{"formula": "K2NiF4-type Ba2O4Ru", "sg": "I4/mmm", "case": "uniaxial [100] strain of -1%", "xc": "MACE-MPA-0 (machine-learned potential)", "E_strained − E_unstrained [meV per atom]": 0.465, "uniaxial stress (tension positive) [GPa]": -0.943}
{"formula": "magnesium cadmium zinc oxide (MgCdZn2O4)", "sg": "Amm2", "case": "uniaxial [010] strain of +1.6%", "xc": "PET-OMat-S (machine-learned potential)", "remark": "without LO-TO splitting", "highest optical phonon frequency at Γ [cm^-1]": 557}
{"formula": "Al3AsNP", "sg": "P3m1", "case": "(0001) plane strained biaxially by +2%", "xc": "PBEsol0", "calculated minimum direct band gap [eV]": 0.796}
{"formula": "ordered Zr0.25Hf0.75Si", "sg": "Pm", "case": "(001) plane strained biaxially by +1.2%", "xc": "DFT (PBE)", "longest Zr–X distance (X = first-shell neighbor) [Å]": 2.907, "strain component in the direction normal to (001) [%]": -0.953}
{"formula": "CLi6Se", "sg": "P-6m2", "xc": "RPBE", "N(E) within ~0.2 eV of E_F [states/eV per atom]": 0.099}
{"formula": "lead titanium vanadium sulfide (Pb2TiVS6)", "sg": "Pmm2", "case": "(001) plane strained biaxially by -0.8%", "xc": "PET-OMat-S (machine-learned potential)", "remark": "doubtful: it relaxed to a cell whose proportions differ from the given one's by over 8%", "E_strained − E_unstrained [meV per atom]": 0.866, "mean in-plane stress σ_∥ (positive = tensile) [GPa]": -0.703}
{"formula": "beta-quartz O2Si", "case": "(0001) plane strained biaxially by +2.4%", "xc": "SevenNet-0 (machine-learned potential)", "volume [A^3/atom]": 14.3, "experiment": "unstrained O2Si (P6222): volume 13.23 Å³/atom (diffraction)"}
{"formula": "hafnium niobium iridium oxide (HfNbIr2O8)", "sg": "C2/m", "case": "uniaxial [001] strain of -1%", "xc": "DFT (PBE)", "longest O–X distance (X = first-shell neighbor) [Å]": 2.108, "mean transverse normal strain [%]": 0.417}
{"formula": "CuAl4", "sg": "Ccce", "case": "at 5 GPa", "xc": "DFT (PBEsol)", "lattice parameter a [Å]": 5.416, "lattice constant b [Å]": 10.68, "lattice parameter c [Å]": 5.414, "volumetric mass density [g/cm³]": 3.638, "mean nearest-neighbor separation [Å]": 2.402, "d_min(Al–first shell) [Å]": 2.402}
{"formula": "CdZnSSe", "sg": "P3m1", "xc": "PET-OMat-S (machine-learned potential)", "lowest zone-center optical phonon frequency (negative if imaginary) [cm^-1]": 48.56}
{"formula": "ordered InSe0.25S0.75", "sg": "Pm", "xc": "DFT-LDA", "ΔH_f [eV atom⁻¹]": -0.60}
{"formula": "Na2BaMgP2O8", "sg": "P-3", "case": "-0.75% biaxial strain in the (0001) plane", "xc": "revPBE", "calculated minimum direct band gap [eV]": 5.572}
{"formula": "tungsten titanium oxide (WTiO4)", "sg": "Cmmm", "case": "at 2 GPa", "xc": "DFT (PBE)", "N(E) within ~0.2 eV of E_F [states/eV per atom]": 0.587}
{"formula": "Cu-Co-Pt-Ni compound CuCoPtNi", "sg": "Pmmm", "case": "biaxially strained by +1.5% in the (100) plane, cell otherwise fixed", "xc": "EAM (force field)", "E_strained − E_unstrained [meV per atom]": 6.245, "mean in-plane stress σ_∥ (positive = tensile) [GPa]": 5.461}
{"formula": "indium gallium aluminum oxide (InGaAl2O6)", "sg": "Cm", "case": "(001) plane strained biaxially by -1%", "xc": "DFT-LDA", "CBM effective mass [mₑ]": 0.30}
{"formula": "titanium tungsten aluminum carbide (Ti3W3Al2C4)", "sg": "P3m1", "xc": "DFT (PBE)", "N(E) within ~0.4 eV of E_F [states/eV per atom]": 0.465}
{"formula": "MoP", "sg": "P-6m2", "case": "-2.4% uniaxial strain along [0001]", "xc": "LDA (VWN)", "calculated band gap E_g [eV]": 0.00, "experiment": "unstrained MoP (P-6m2): band gap 0 eV (a metal, no gap)"}
{"formula": "titanium vanadium oxide (Ti3VO8)", "sg": "Cm", "case": "(001) plane strained biaxially by -1%", "xc": "DFT (PBE)", "volume [A^3/atom]": 12.0}
{"formula": "Au-Ag-In-Sn compound Au2AgInSn4", "sg": "P2/m", "xc": "DFT-LDA", "N(E) within ~0.2 eV of E_F [states/eV per atom]": 0.445}
{"formula": "Sc-Ta-Fe compound ScTaFe2", "sg": "Fm-3m", "case": "with the lattice vectors of TiTaFe2", "xc": "DFT (PBE)", "remark": "doubtful", "N(E) within ~0.2 eV of E_F [states/eV per atom]": 0.253}
{"formula": "α-Cl2Zn", "xc": "DFT (PBE)", "bulk modulus B [GPa]": 7, "experiment": "Cl2Zn (low-pressure phase): bulk modulus 15.1 GPa"}
{"formula": "zirconium tantalum niobium nitride (ZrTaNb2N4)", "sg": "R-3m", "case": "at 12 GPa", "xc": "PET-OMat-S (machine-learned potential)", "volume [A^3/atom]": 10.8}
{"formula": "CN2Ta2W", "sg": "Amm2", "case": "(100) plane strained biaxially by +2.4%", "xc": "DFT (PBEsol)", "lattice parameter a [Å]": 2.832, "lattice constant b [Å]": 8.994, "lattice parameter c [Å]": 5.181, "volumetric mass density [g/cm³]": 14.74, "mean nearest-neighbor separation [Å]": 2.222, "d_min(N–first shell) [Å]": 2.229}
{"formula": "zinc-blende HgTe", "case": "with the lattice vectors of CdTe", "xc": "DFT (PBE)", "remark": "without LO-TO splitting", "highest optical phonon frequency at Γ [cm^-1]": 101, "experiment": "HgTe (zinc blende, F-43m): highest zone-centre phonon 116 cm⁻¹ (film, 1.5 K, resonant Raman scattering)"}
{"formula": "InGaAlSb3", "sg": "Imm2", "case": "+2% biaxial strain in the (100) plane, other dimensions held", "xc": "DFT (PBE)", "calculated band gap E_g [eV]": 0.00}
{"formula": "ordered Ge0.5Si0.5O2", "sg": "P-421m", "case": "with the lattice vectors of SnSiO4", "xc": "r2SCANh", "calculated band gap E_g [eV]": 2.35}
{"formula": "cesium rubidium oxide (CsRbO)", "sg": "F-43m", "xc": "DFT (PBEsol)", "CBM effective mass [mₑ]": 0.33}
{"formula": "hafnium tantalum nitride (HfTaN)", "sg": "Pmn21", "case": "50% unlike-species pairs, Pmn21 ordering", "xc": "MACE-MPA-0 (machine-learned potential)", "energy difference ΔE with respect to the Pm arrangement having 50% dissimilar-atom pairs [meV per atom]": 11.10}
{"formula": "ordered Si0.5Ge0.5", "sg": "P63/mmc", "xc": "GFN1-xTB (tight binding)", "volume [A^3/atom]": 18.6}
{"formula": "T2-B2SiV5", "xc": "DFT (PBEsol)", "volume [A^3/atom]": 10.9, "experiment": "volume 11.38 Å³/atom (diffraction)"}
{"formula": "Ge2SeSn2Te3", "sg": "Cm", "case": "uniaxial [001] strain of +1.5%", "xc": "r2SCAN meta-GGA", "hole effective mass (harmonic mean over directions) [mₑ]": 0.282}
{"formula": "GaGeLa", "sg": "I-4m2", "case": "with the lattice vectors of LaGeSi", "xc": "DFT (PBEsol)", "calculated band gap E_g [eV]": 0.00}